Computed values

the intermediate in the aqueous cleavage of the Si-Cl bond of Si(SiH3)3-Cl (a cluster model of silicon after a halogen's etch) by F⁻ (2 further explicit waters, etchant at 1 mol/L, associative path; at this point: adduct) was studied in B3LYP-D4/C-PCM, where its silicon–chlorine separation along the bond to the leaving group equals 2.728 Å, its Si–F bond distance (new bond) equals 1.726 Å and its ∠(new bond, bond to LG) equals 179 deg. One Ar atom in a-SiN:H with 20 at.% H (Si44N62H26 model) (at rest in the lowest-energy site of one cell, centered 2.05 Å from the nearest atom of the pristine glass, shortest contact Ar–H 2.28 Å) was studied in r²SCAN+rVV10 (remark: the glass is a bond-switching model), where its net Bader charge of the argon atom equals -0.03 e, its maximum host-atom displacement equals 0.53 Å and its glass strain energy equals 0.15 eV. the gas-phase reaction SnMe3(OiPr) → SnMe3(OH) + propene was studied in transition-state theory on r²SCAN-D4//PBE0-D3(BJ) (remark: not checked against measurements), where its log10 of the first-order rate coefficient at the high-pressure limit, in s⁻¹, at 200 °C equals -12.8, its log10 of the first-order rate coefficient at the high-pressure limit, in s⁻¹, at 300 °C equals -8.2 and its log10 of the first-order rate coefficient at the high-pressure limit, in s⁻¹, at 400 °C equals -4.9. Within ωB97M-V//ωB97X-D3(BJ), the dissociation of W(CF3)F5 into W(CF3)F4 and F in the gas phase (remark: not checked against measurements) is found to have a bond dissociation energy at 0 K of 4.29 eV. Within r²SCAN+rVV10, a C atom (in C4H10Ga; bonded to 3 H and C; one of 2 alike) of reacted GaEt3 (split into C4H10Ga (on Si and Ti) and C2H5 (on Si and Ti)) on clean C54-TiSi2(001) slab (adsorbed at a surface density of 0.64 × 10¹⁴ per cm²) (remark: the thin slab distorts; the surface is metastable, as it has a lower form; other products may be lower) is found to have a bond length d(C-H) of 1.09 Å, a carbon–carbon bond length of 1.53 Å and a height above the topmost non-hydrogen atom of the adsorbate-free surface of 3.6 Å. An ordered monolayer of the sulfonic acid C12H26O3S (R-SO3H → RSO3* + ½ H2, R = dodecyl) on bare Co(0001) (3.17 molecules per nm², 1 per cell) was studied in rev-vdW-DF2 (remark: this kind of calculation missed its lab check; such tilts were far too large), where its angle between the chain axis and the surface normal equals 51 deg. a Pca2_1 ZrO2 (001) slab in vacuum (2 cation layers) (uncapped clean surfaces, c-axis polar, sides named for the polarization inherited from the bulk on cutting) was studied in LDA on r²SCAN+rVV10 geometries (remark: not checked against measurements), where its energy of the parent bulk crystal relative to the bulk monoclinic (P21/c) phase equals 40.1 meV per cation. The reaction O-H* + W(NtBu)2(NMe2)2 → O-W(NtBu)2(NMe2)* + HNMe2 (first ligand exchange) on α-phase Al2O3(0001) surface after hydroxylation, with an areal density of bridging OH of 15.3 nm⁻² (1.37 nm² supercell) was studied in rev-vdW-DF2//r²SCAN+rVV10 (remark: r2SCAN+rVV10 missed its lab check on barriers; a lower path may exist), where its activation barrier relative to the adsorbed state equals 0.75 eV and its ΔE‡ measured from the infinitely separated reactants equals -0.08 eV. A free-standing 0.18 nm thick (111) film of cubic molybdenum (Im-3m) (2 ML thick) was studied in DFT (r2SCAN) (remark: magnetic here, unlike the bulk, perhaps spuriously), where its maximum atomic magnetic moment equals 2.80 μ_B, its minimum local magnetic moment (negative if antiparallel to the largest) equals -2.80 μ_B and its sum of local magnetic moments per 2-atom cell equals 0.00 μ_B. Within r²SCAN ΔSCF, an O atom (bonded to 3 Hf at 2.00 to 2.18 Å; 4.3 Å into the monoclinic HfO2(010) from the electrode's outer plane) in a stack of TiN(001)/monoclinic HfO2(010)/TiN(001) capacitor with excess oxygen (3.7 atoms/nm²) (remark: atoms' shifts narrowly missed their lab check; one small model of the interface; the oxide's binding energies are probably too high) is found to have a Fermi-level-referenced O 1s binding energy (calibrated with one measured line) of 530.57 eV. Within r²SCAN with spin–orbit coupling, Y3Ni6Ga2 (Im-3m) (r2SCAN structure) is found to have a ρ₀λ figure of merit in the constant-mean-free-path approximation of 25.7 ×10⁻¹⁶ Ω m². Within DFT (PBEsol), hcp Ru Σ7 (21-30)[0001] symmetrical tilt grain boundary with Co impurity (one segregated atom for every 0.61 nm² of boundary) (remark: the same calculation in r2SCAN missed its lab check) is found to have a solute segregation energy to the lowest-energy site from a substitutional site in bulk Ru (negative if bound) of -0.46 eV. Within hybrid DFT (HSE06), substitutional N at the O site in a-InGaZnO with In:Ga:Zn = 2:2:1 (originally four-coordinate O site, 1.93 Å to Ga, 2.09 Å to In, 2.15 Å to Zn, 2.15 Å to In, Fermi level at the bottom of the conduction band, ½N2 and ½O2 as references) (remark: a learned potential made the glass; not checked against measurements, and a related check on crystals missed; a single hole may be bound too weakly; one site in one model) is found to have an energy required to form the defect in charge state 0 of 4.93 eV. The solute Ag on the (111) surface of cubic platinum (Fm-3m) ((332) vicinal, no reconstruction, step B (close-packed, triangular microfacet), 12.8 Å terraces, Ag_ad on the terrace (fcc hollow), 1 Ag/8.3 Å of step) was studied in DFT (PBEsol) (remark: converged only to about 0.04 eV), where its change in work function (Φ − Φ_clean) equals -0.62 eV. a 5-layer stack of WS2 in AbA BcB CbC AcA CaC stacking (sites lettered from the bottom, anions in capitals) was studied in rev-vdW-DF2 (remark: not checked against measurements), where its atom-averaged electrostatic potential of layer 2 minus that of layer 1 (counting from the bottom) equals -52.4 mV, its atom-averaged electrostatic potential of layer 3 minus that of layer 2 (counting from the bottom) equals 0.1 mV, its atom-averaged electrostatic potential of layer 4 minus that of layer 3 (counting from the bottom) equals 60.6 mV and its atom-averaged electrostatic potential of layer 5 minus that of layer 4 (counting from the bottom) equals -8.3 mV. Within scalar-relativistic ωB97M-V, the Mn–Pd pair (neutral atoms, isolated) (lowest-energy state found, zero impact parameter, as a function of c.m. collision energy) (remark: not checked against measurements) is found to have a minimum internuclear distance at a collision energy of 1 eV of 1.845 Å, a minimum internuclear distance at a collision energy of 3 eV of 1.738 Å, a minimum internuclear distance at a collision energy of 10 eV of 1.538 Å, a minimum internuclear distance at a collision energy of 30 eV of 1.295 Å, a minimum internuclear distance at a collision energy of 100 eV of 1.033 Å and a minimum internuclear distance at a collision energy of 300 eV of 0.811 Å. Within r²SCAN+rVV10, two-layer InSe in parallel orientation (lower layer AbbA, upper layer BccB) (biaxial strain ε = +4%, site order: bottom to top, uppercase = anion) (remark: not checked against measurements) is found to have an interlayer separation measured between the facing planes of atoms of 3.026 Å, a ΔV (top vacuum − bottom vacuum) of 28.2 mV, an interlayer shear mode frequency in the rigid-layer approximation of 14.5 cm⁻¹, a rigid-layer breathing mode frequency of 23.7 cm⁻¹, an avg. ESP at upper-layer atoms minus avg. ESP at lower-layer atoms of 26.4 mV and a bottom-to-top interlayer electron transfer Δn of -0.18 ×10¹² cm⁻². the Ba–Pb pair (neutral atoms, isolated) (lowest-energy electronic solution found) was studied in scalar-relativistic r²SCAN, where its HOMO eigenvalue at an interatomic distance of 0.4 Å equals -5.38 eV, its HOMO eigenvalue at an interatomic distance of 0.45 Å equals -4.41 eV, its HOMO eigenvalue at an interatomic distance of 0.5 Å equals -4.43 eV, its HOMO eigenvalue at an interatomic distance of 0.6 Å equals -5.01 eV, its HOMO eigenvalue at an interatomic distance of 0.7 Å equals -2.68 eV and its HOMO eigenvalue at an interatomic distance of 0.8 Å equals -3.43 eV. Within HSE06 ΔSCF on r²SCAN+rVV10 geometries, an F atom (bonded to Hf; accepting an H bond from N; F-Hf 1.98 Å; one of 3 alike) of intact adsorbed HfF4 on amorphous Si3N4 with 4.3 NH2 and 4.3 NH per nm² (coverage 0.86 per nm²) (remark: not checked against measurements; one small patch, and a learned potential made the glass; the surface is metastable, as it has a lower form) is found to have a F 1s CLS vs. Hf-bonded F in gas-phase HfF4 of -4.28 eV. Within r²SCAN+rVV10//rev-vdW-DF2, NH3 adsorbed on PtSi(011) with Si termination (axes b < a < c) (supercell area of 1.58 nm²) (remark: not checked against measurements) is found to have an average adsorption energy per adsorbate at a coverage of 0.6 nm⁻² (negative if bound) of -1.42 eV, an average adsorption energy per adsorbate at a coverage of 2.5 nm⁻² (negative if bound) of -1.21 eV, an average adsorption energy per adsorbate at a coverage of 3.8 nm⁻² (negative if bound) of -0.94 eV and an average adsorption energy per adsorbate at a coverage of 5.1 nm⁻² (negative if bound) of -0.75 eV. Gd_Nb in B-niobia (C2/c) was studied in DFT (r2SCAN), where its gadolinium Bader net charge at a total defect charge of 0 equals 2.24 e and its gadolinium Bader net charge at a total defect charge of -2 equals 2.24 e. In experiments on Ni5Ga3 (Cmmm), a = 6.72, b = 7.53, c = 3.77 Å (diffraction, on the paper's own axes). Ni5Ga3 (Cmmm) (with the a axis shorter than b) was studied in DFT (r2SCAN), where its cell length a equals 6.6791 Å, its b lattice parameter equals 7.4411 Å and its lattice parameter c equals 3.6999 Å. Within HSE06 on r²SCAN geometries, an O atom (bonded to 3 In; 3.53 Å from the defect) at an O vacancy holding one H (charge -1; as H on metal; the missing O was bonded to 3 In; nearest metals Ga at 1.6 Å, In at 2.1 Å, In at 2.1 Å, In at 2.2 Å and In at 3.9 Å) in amorphous In-Ga-Zn oxide (In:Ga:Zn = 10:1:1) (remark: such values missed their lab check; a learned potential made the glass; it may ionize in a larger cell; metals trap two of the electrons, and in HSE06 such forms are almost never as stable as charge +1) is found to have a ¹⁷O quadrupolar coupling constant C_Q of -4.72 MHz. subsurface interstitial H under the Al-terminated RuAl(100) surface (the most weakly bound atom of an adsorbed layer of 9.8 H atoms/nm² (7 per cell), with the others left on the surface, most stable site up to 2.15 Å deep) was studied in RPBE on rescaled rev-vdW-DF2 geometries (remark: the same calculation in rev-vdW-DF2 missed its lab check on pure metals), where its energy referenced to hydrogen adsorbed on the surface equals 0.82 eV. Within DFT (r2SCAN), an O atom (neighbours Ga at 1.85 Å (which has 4 O), Zn at 1.94 Å (5 O), In at 2.10 Å (6 O); H at 2.10 Å; 2.1 Å from the defect) at interstitial H (charge 0; as unbonded H; nearest metals Zn at 2.3 Å, Ga at 2.5 Å, Zn at 2.7 Å, Ga at 2.7 Å and In at 2.7 Å) in a-In–Ga–Zn–O with cation ratio In:Ga:Zn = 1:2:1 (remark: a learned potential made the glass; this form is never the stable one in HSE06) is found to have a spin-up minus spin-down s-electron count in the atomic PAW sphere of 0.008 electrons and a p component of the local spin magnetization in the PAW sphere of 0.091 electrons. Ni_Ga in alpha-gallium(III) nitride (charge 0, spin 3/2, about C3v symmetry, nucleus: Ga with 4 N at 1.94 to 1.95 Å, 3.18 Å from the atom with the most spin, mean of 6 alike) was studied in DD-PBE0 on HSE06 geometries (remark: the isotropic part lacks core polarization), where its isotropic hf interaction constant a of ⁶⁹Ga equals -1.95 MHz and its Ga-69 dipolar hyperfine constant A_dip (A∥ = A_iso + 2A_dip) equals 0.94 MHz. The reaction [C6H5N]H* + HfCl4 → [C6H5N]HfCl3* + HCl at a full inhibitor layer of aniline (bound by aniline → C6H6N* + H*; 1.4 per nm²), less one molecule per cell, on amorphous SiO2 after drying, with exposed, strained Si and a free OH coverage of 1.4 per nm² (surface cell area 1.45 nm²) was studied in rev-vdW-DF2//r²SCAN+rVV10 (remark: not checked against measurements; an unconfirmed saddle; one patch of a glass that a learned potential made; the slab has a lower form), where its transition-state level, with the zero of energy at the separated reactants equals 0.51 eV and its activation energy from the adsorbed state equals 1.73 eV. Within optB88-vdW//rev-vdW-DF2, Al(N(CH3)2)Cp adsorbed on Al-terminated Al3Ti(110) (remark: the same calculation in rev-vdW-DF2 missed its lab check) is found to have a formation energy w.r.t. Al(s) + CH4(g) + NH3(g) + H2(g) of 5.14 eV. Within ωB97M-V//r²SCAN+rVV10, the reaction Hf(NMe2)4 → Hf(NMe2)3* + NMe2* (dissociative adsorption) on adsorbate-free InAs(110) (1.57 nm² supercell) (remark: not checked against measurements) is found to have a ΔE_ads before reaction (negative if bound) of -2.11 eV and a reaction energy relative to the separated reactants, product at the best site found of -1.13 eV. Within ωB97M-V//ωB97X-D3(BJ), the gas-phase reaction GaHI2⁻ → GaI2 + H⁻ (remark: not checked against measurements) is found to have a dissociation energy (T = 0 K) of 3.87 eV. Within DFT (PBEsol), monoclinic (P21/c) HfO2 with Sn on 6.25% of the cation sites (clamped to the polar phase's (001) plane at -2% biaxial strain, in its own lowest orientation, one quasi-random Hf30Sn2O64 cell) (remark: not checked against measurements) is found to have a calculated E_gap (counting any defect levels) of 3.77 eV. the reaction of MoO2F2 with HCl to form MoO2ClF and HF in the gas phase was studied in transition-state theory with Eckart tunneling on ωB97M-V//ωB97X-D3(BJ) (remark: this method missed its lab check on rates), where its log10 P_rxn (per collision, T = 100 °C, high-pressure limit) equals -9.8, its log10 P_rxn (per collision, T = 200 °C, high-pressure limit) equals -8.6, its log10 P_rxn (per collision, T = 300 °C, high-pressure limit) equals -7.8 and its log10 P_rxn (per collision, T = 400 °C, high-pressure limit) equals -7.2.